CuAlC4N4 (P-43m); MS1; atomic volume: 20 Å^3/atom
Hf2SnGeO8 (Cmm2); PBEsol; electron band mass: 0.41 mₑ
Al3Rh3NiPd2Zn3 (Imm2); PBEsol (remark: doubtful: the cell and its end members may not have kept one structure); E_mix (ref. AlRhPdZn and AlRhNiZn, both F-43m): 1.884 meV/atom
ZnNbF6 (P312), at 5 GPa; PBEsol; electronic density of states near the Fermi level (within about 0.2 eV): 1.314 states/eV per atom
Mg4Rh3Ni (R-3m); PBEsol; enthalpy of formation: -0.3 eV atom⁻¹
Ta4Mn (P-1); PBEsol; electronic density of states near the Fermi level (within about 0.4 eV): 0.831 states/eV per atom; largest normal-mode wavenumber at the simulation cell's Brillouin-zone center: 228.7 cm^-1
Sr2Ca2Cd2P2BiSb (Cm); PBEsol; electron band mass: 0.12 mₑ
half-Heusler NbRhSn, uniaxial [111] strain of +1.5%, laterally clamped; r2SCAN; strain energy per atom: 3.305 meV/atom; uniaxial stress σ (positive in tension): 3.840 GPa
zinc-blende CdTe (F-43m), -2% biaxial strain in the (110) plane; r2SCAN; minimum optical phonon frequency ω_min at the Γ point (imaginary modes negative): 140.2 cm^-1; average lattice thermal conductivity at 300 K: 5.844 W/m-K; directionally averaged lattice thermal conductivity at 300 K without isotope scattering: 5.991 W/m-K [lab value: unstrained CdTe (sphalerite, F-43m): thermal conductivity = 5.85 W/(m K) (300 K)]
FeCoSi2 (P4/mmm); PBEsol; atomic volume: 10 Å^3/atom
TlBiF4 (P4/mmm); r2SCAN (remark: without LO-TO splitting); highest Γ-point phonon frequency: 373 cm^-1
Cu2AlGaSTe3 (P1); r²SCAN+D3(BJ)-ATM (remark: doubtful); average electronic part of the relative permittivity: 9.360; isotropically averaged refractive index n(λ → ∞): 3.059
CaS3 (Aea2); r2SCAN; enthalpy of formation: -1.2 eV atom⁻¹
β-molybdenum monoboride (Cmcm), ε_biax = -0.5% in the (010) plane; PET-OMat-S (machine-learned potential); atomic volume: 10 Å^3/atom [lab value: unstrained MoB (I41/amd): volume = 10.23 Å³/atom (diffraction)]
TaAl2 (Cmmm); LAK (remark: doubtful: it includes the strain energy of another functional's geometry); enthalpy of formation: -0.3 eV atom⁻¹
MgTiRuIr (Imm2); AM05; atomic volume: 14 Å^3/atom